V10BGe6 in P-31m was studied in PBE, where its length of lattice vector a equals 7.301 Å and its lattice constant c equals 4.946 Å.
Within PBE, CsCu2Br3 (cesium copper bromide) in Cmcm (-1.2% (001) biaxial strain) is found to have a length of lattice vector a of 10.54 Å, a b-axis length of 13.56 Å, a lattice constant c of 5.382 Å, a D_calc of 4.317 g cm⁻³, a mean distance to the closest neighbouring atom of 2.674 Å and a shortest bond length from Cs to its first coordination sphere of 3.706 Å. Measurements on CsCu2Br3 (Cmcm) find a = 9.871, b = 12.348, c = 5.813 Å (diffraction, on the paper's own axes).
MgZnO2 in P3m1 (at 3 GPa) was studied in PBEsol, where its length of lattice vector a equals 3.248 Å, its lattice constant c equals 5.080 Å, its D_calc equals 4.354 g cm⁻³, its mean distance to the closest neighbouring atom equals 1.959 Å, its shortest bond length from O to its first coordination sphere equals 1.950 Å and its longest O bond length in the first coordination shell equals 1.974 Å.
Pb8S7Se in P2/m (+1.5% (001) biaxial strain) was studied in r2SCAN, where its length of lattice vector a equals 7.461 Å, its b-axis length equals 4.307 Å, its lattice constant c equals 13.87 Å, its D_calc equals 7.429 g cm⁻³, its mean distance to the closest neighbouring atom equals 3.004 Å and its shortest bond length from S to its first coordination sphere equals 2.993 Å.
Zr3TiO6Se2 in Pm was studied in r2SCAN, where its length of lattice vector a equals 5.796 Å, its b-axis length equals 3.535 Å, its lattice constant c equals 8.895 Å, its D_calc equals 5.247 g cm⁻³, its mean distance to the closest neighbouring atom equals 2.103 Å and its β angle of the conventional unit cell equals 92.16 deg.
Ru2CoNiSi8 in P4mm (at 12 GPa) was studied in PBE, where its length of lattice vector a equals 3.694 Å, its lattice constant c equals 11.62 Å, its D_calc equals 5.704 g cm⁻³, its mean distance to the closest neighbouring atom equals 2.321 Å, its shortest bond length from Si to its first coordination sphere equals 2.255 Å and its longest Si bond length in the first coordination shell equals 2.715 Å.
Within PBEsol, BaSrRu2O6 in Fm-3m (-0.5% biaxial strain in the (111) plane) is found to have a length of lattice vector a of 7.884 Å, a D_calc of 7.090 g cm⁻³, a mean distance to the closest neighbouring atom of 2.132 Å, a shortest bond length from O to its first coordination sphere of 1.971 Å, a longest O bond length in the first coordination shell of 1.971 Å and a strain perpendicular to the (111) plane of 0.440 %.
PtNi5Ge2Si4 in Pm was studied in PBEsol, where its length of lattice vector a equals 5.701 Å, its b-axis length equals 3.313 Å, its lattice constant c equals 7.878 Å, its D_calc equals 8.348 g cm⁻³, its mean distance to the closest neighbouring atom equals 2.347 Å and its β angle of the conventional unit cell equals 94.03 deg.
La2WMoN6 (lanthanum tungsten molybdenum nitride) in Pmm2 (uniaxially strained by +1.2% along [010]) was studied in PBE, where its length of lattice vector a equals 3.891 Å, its b-axis length equals 7.883 Å, its lattice constant c equals 4.515 Å, its D_calc equals 7.693 g cm⁻³, its mean distance to the closest neighbouring atom equals 2.022 Å and its shortest bond length from N to its first coordination sphere equals 1.770 Å.
Within PBEsol, TiNbN2 (titanium niobium nitride) in P4/mmm is found to have a length of lattice vector a of 3.047 Å, a lattice constant c of 4.284 Å, a D_calc of 7.044 g cm⁻³, a mean distance to the closest neighbouring atom of 2.142 Å, a shortest bond length from N to its first coordination sphere of 2.142 Å and a longest N bond length in the first coordination shell of 2.155 Å.
Within PBEsol, TaSiC2 in P3m1 is found to have a length of lattice vector a of 3.204 Å, a lattice constant c of 16.41 Å, a D_calc of 7.958 g cm⁻³ and a mean distance to the closest neighbouring atom of 1.960 Å.
Ge2SbAsTe5 in P3m1 (-0.8% (0001) biaxial strain) was studied in rev-vdW-DF2, where its length of lattice vector a equals 4.179 Å, its lattice constant c equals 17.02 Å, its D_calc equals 6.320 g cm⁻³, its mean distance to the closest neighbouring atom equals 2.948 Å, its shortest bond length from Sb to its first coordination sphere equals 2.997 Å and its longest Sb bond length in the first coordination shell equals 3.173 Å.
Pt2GeSi in Pmc21 (+1.5% biaxial strain in the (001) plane) was studied in r2SCAN, where its length of lattice vector a equals 3.716 Å, its b-axis length equals 6.142 Å, its lattice constant c equals 5.613 Å, its D_calc equals 12.72 g cm⁻³, its mean distance to the closest neighbouring atom equals 2.432 Å and its shortest bond length from Pt to its first coordination sphere equals 2.383 Å.
half-Heusler LiZnAs in F-43m was studied in PBEsol, where its length of lattice vector a equals 5.883 Å, its D_calc equals 4.804 g cm⁻³ and its mean distance to the closest neighbouring atom equals 2.547 Å. Experiment gives LiZnAs (F-43m) a = 5.924 Å (fluorite) and a density of 4.58 g/cm³ (zincblende).
Within PBE, the Cr-Fe-Al compound CrFeAl12 in Amm2 is found to have a length of lattice vector a of 8.852 Å, a b-axis length of 7.544 Å and a lattice constant c of 6.475 Å.
NdMn2Si2 (neodymium manganese silicide) in I4/mmm (uniaxially strained by +1.5% along [110]) was studied in PBEsol, where its length of lattice vector a equals 3.904 Å, its lattice constant c equals 10.38 Å, its D_calc equals 6.515 g cm⁻³, its mean distance to the closest neighbouring atom equals 2.485 Å, its shortest bond length from Nd to its first coordination sphere equals 3.029 Å and its longest Nd bond length in the first coordination shell equals 3.247 Å. In experiments on unstrained NdMn2Si2 (I4/mmm), a = 4.011, c = 10.552 Å (diffraction).
SnSb2Te4 in R-3m (+0.8% (0001) biaxial strain) was studied in rev-vdW-DF2, where its length of lattice vector a equals 4.401 Å, its lattice constant c equals 41.12 Å, its D_calc equals 6.302 g cm⁻³, its mean distance to the closest neighbouring atom equals 3.092 Å, its shortest bond length from Te to its first coordination sphere equals 3.039 Å and its longest Te bond length in the first coordination shell equals 3.208 Å. Measurements on unstrained SnSb2Te4 (R-3m) find a = 4.31, c = 41.7 Å (diffraction). Measurements on unstrained SnSb2Te4 (trigonal, R-3m) find a density of 6.493 g/cm³ (calculated from lattice parameters).
Within PBEsol, Li2VBiO6 (lithium vanadium bismuth oxide) in R3 is found to have a length of lattice vector a of 5.209 Å, a lattice constant c of 14.06 Å, a D_calc of 5.575 g cm⁻³, a mean distance to the closest neighbouring atom of 1.923 Å, a shortest bond length from Bi to its first coordination sphere of 2.056 Å and a longest Bi bond length in the first coordination shell of 2.222 Å.
Within PBE, GeZrO4 in P21/m (+1% uniaxial strain along [010]) is found to have a length of lattice vector a of 5.633 Å, a b-axis length of 3.752 Å, a lattice constant c of 7.044 Å, a D_calc of 5.214 g cm⁻³, a mean distance to the closest neighbouring atom of 1.857 Å and a shortest bond length from Zr to its first coordination sphere of 1.934 Å.
gamma-Li3PO4 was studied in PBEsol, where its length of lattice vector a equals 10.48 Å, its b-axis length equals 6.104 Å, its lattice constant c equals 4.918 Å, its D_calc equals 2.445 g cm⁻³, its mean distance to the closest neighbouring atom equals 1.691 Å and its shortest bond length from O to its first coordination sphere equals 1.549 Å. In the lab, Li3PO4 (Pnma) shows a = 10.461, b = 6.111, c = 4.921 Å (diffraction, on the paper's own axes) and a density of 2.45 g/cm³ (orthorhombic (S1_2)).
NbRu3O8 (niobium ruthenium oxide) in Cmmm (under an applied pressure of 6 GPa) was studied in PBE, where its length of lattice vector a equals 6.630 Å, its b-axis length equals 6.730 Å, its lattice constant c equals 5.748 Å, its D_calc equals 6.786 g cm⁻³, its mean distance to the closest neighbouring atom equals 1.953 Å and its shortest bond length from Ru to its first coordination sphere equals 1.873 Å.
SrFeCO2 in P4/mmm (uniaxially strained by -4.5% along [001]) was studied in PBEsol, where its length of lattice vector a equals 4.020 Å, its lattice constant c equals 3.454 Å, its D_calc equals 5.578 g cm⁻³, its mean distance to the closest neighbouring atom equals 2.025 Å, its shortest bond length from O to its first coordination sphere equals 2.010 Å and its longest O bond length in the first coordination shell equals 2.010 Å.
CSiO4 in I4_1md was studied in r2SCAN, where its length of lattice vector a equals 5.486 Å, its lattice constant c equals 7.544 Å, its D_calc equals 3.046 g cm⁻³, its mean distance to the closest neighbouring atom equals 1.411 Å, its shortest bond length from C to its first coordination sphere equals 1.160 Å and its longest C bond length in the first coordination shell equals 1.160 Å.
Within PBE+D3(BJ), ScGaSe2Te in R3m is found to have a length of lattice vector a of 3.885 Å, a lattice constant c of 27.81 Å, a D_calc of 5.486 g cm⁻³ and a mean distance to the closest neighbouring atom of 2.676 Å.
HfTiO4 (hafnium titanium oxide) in Pc (uniaxially strained by +3.6% along [010]) was studied in PBE, where its length of lattice vector a equals 4.959 Å, its b-axis length equals 5.164 Å, its lattice constant c equals 5.282 Å, its D_calc equals 7.212 g cm⁻³, its mean distance to the closest neighbouring atom equals 1.937 Å and its shortest bond length from O to its first coordination sphere equals 1.852 Å. In the lab, unstrained HfTiO4 (Pbcn) shows a density of 7.21 g/cm³.
hexagonal BN was studied in rev-vdW-DF2, where its length of lattice vector a equals 2.513 Å, its lattice constant c equals 6.568 Å, its D_calc equals 2.295 g cm⁻³, its mean distance to the closest neighbouring atom equals 1.451 Å, its shortest bond length from B to its first coordination sphere equals 1.451 Å and its longest B bond length in the first coordination shell equals 1.451 Å. Experiment gives it a = 2.51, c = 6.69 Å (hexagonal, graphite type, 298 K) and a density of 2.2 g/cm³ (hexagonal).
Within PBE, TlCl (thallium chloride) in Fm-3m is found to have a length of lattice vector a of 6.521 Å, a D_calc of 5.745 g cm⁻³, a mean distance to the closest neighbouring atom of 3.261 Å, a shortest bond length from Tl to its first coordination sphere of 3.261 Å and a longest Tl bond length in the first coordination shell of 3.261 Å. Experiment gives TlCl (Fm-3m) a density of 6.37 g/cm³ (NaCl structure). Experiment gives TlCl (Fm-3m) a = 6.3 Å (film).
Within PBE, the K-Co-Hg compound KCo2Hg9 in P6/mmm (uniaxially strained by +2% along [1-100]) is found to have a length of lattice vector a of 9.199 Å, a lattice constant c of 4.208 Å, a D_calc of 10.74 g cm⁻³, a mean distance to the closest neighbouring atom of 2.877 Å, a shortest bond length from Co to its first coordination sphere of 2.633 Å and a longest Co bond length in the first coordination shell of 2.983 Å.
Within PBE, Ca2ZrSnO6 in P4/mmm (at 10 GPa) is found to have a length of lattice vector a of 4.025 Å, a lattice constant c of 7.990 Å, a D_calc of 4.953 g cm⁻³, a mean distance to the closest neighbouring atom of 2.161 Å, a shortest bond length from Sn to its first coordination sphere of 1.975 Å and a longest Sn bond length in the first coordination shell of 2.012 Å.
Cd2ZnS2Se in Imm2 was studied in PBEsol, where its length of lattice vector a equals 4.069 Å, its b-axis length equals 12.16 Å, its lattice constant c equals 5.795 Å, its D_calc equals 5.019 g cm⁻³ and its mean distance to the closest neighbouring atom equals 2.410 Å.
Within r2SCAN, Sr3HfZr2O9 (strontium hafnium zirconium oxide) in P4/mmm (uniaxially strained by +1% along [001]) is found to have a length of lattice vector a of 4.128 Å, a lattice constant c of 12.53 Å, a D_calc of 5.971 g cm⁻³, a mean distance to the closest neighbouring atom of 2.237 Å, a shortest bond length from Hf to its first coordination sphere of 2.064 Å and a longest Hf bond length in the first coordination shell of 2.065 Å.
Ge4SiC3 in P3m1 was studied in PBEsol, where its length of lattice vector a equals 3.448 Å, its lattice constant c equals 11.72 Å, its D_calc equals 4.880 g cm⁻³, its mean distance to the closest neighbouring atom equals 1.994 Å, its shortest bond length from Si to its first coordination sphere equals 2.290 Å and its longest Si bond length in the first coordination shell equals 2.346 Å.